DFT results

crystal & space group & system & method & remark & volume [Å³ per atom] & measured \\
\hline
BaRuF6 & R-3m & - & SevenNet-0 (machine-learned potential) & - & 15.4 & - \\
hexagonal TiMnAs & #189 & - & PET-OMat-S (machine-learned potential) & - & 14.1 & - \\
hexagonal YCu3B2 & #191 & - & HSE & - & 12.0 & - \\
orthorhombic Mn2Fe3Pt2Ni & #25 & P = 3 GPa & GGA-PBEsol & not the ground state; doubtful: it relaxed to a cell whose proportions differ from the given one's by over 8% & 11.8 & - \\
CdSbO2F & P21/m & -1% uniaxial strain along [010] & SevenNet-l3i5+D3(BJ) (machine-learned potential) & - & 15.6 & - \\
marcasite FeS2 & - & under uniaxial strain of +2.4% in the [010] direction & GGA-PBEsol & - & 13.2 & unstrained FeS2 (Pnnm): volume 13.61 Å³/atom (diffraction) \\
tetragonal Fe6CoPt2Ni & #99 & - & GGA-PBEsol & - & 12.0 & - \\
TaNb3W2Mo6 & Immm & at 6 GPa & GGA-PBEsol & - & 15.7 & - \\
BaSBr & Immm & - & r²SCAN & - & 35.5 & - \\
orthorhombic W & #66 & - & HSE & - & 16.3 & W (Im-3m): volume 15.85 Å³/atom (298 K, diffraction) \\
Ca2AlNbO6 & C2/m & - & HSE & - & 11.1 & - \\
monoclinic Sr2Sb2O7 & #12 & - & HSE & - & 18.0 & - \\
orthorhombic Pb2CSn & #40 & (001) in-plane biaxial strain of +1.5% & PET-OMAD-S (machine-learned potential) & - & 26.2 & - \\
Pb3Zn3SeTe5 & P3m1 & - & GGA-PBEsol & - & 33.7 & - \\
hexagonal GeC & #187 & - & GAM & - & 11.1 & - \\
tetragonal Fe5Pb & #123 & spin-paired calculation & GGA-PBEsol & - & 12.3 & - \\